[r2SCAN+rVV10] Cu2MnSnTe4 (I-42m): volume = 28.9 Å³/atom
[r2SCAN+rVV10] demicheleite-(I) (BiSI): volume = 30.9 Å³/atom; vs experiment: volume = 29.62 Å³/atom (diffraction)
[r2SCAN+rVV10] V2P4S13 (P-1): volume = 23.3 Å³/atom; vs experiment: volume = 23.14 Å³/atom (diffraction)
[r²SCAN] filled skutterudite ThFe4P12: volume = 13.9 Å³/atom; vs experiment: volume = 13.96 Å³/atom (diffraction)
[r2SCAN+rVV10] PdSnSe4 (C2/m): volume = 23.4 Å³/atom
[r2SCAN+U] Ba2 Fe1 O5 Sc1 (P2_1/m): volume = 15.5 Å³/atom
[r2SCAN+rVV10] TlCl (Cmcm): volume = 29.4 Å³/atom; vs experiment: TlCl (Pm-3m): volume = 29.68 Å³/atom (diffraction)
[r2SCAN+rVV10] Ag2SiSe3 (Cc): volume = 23.0 Å³/atom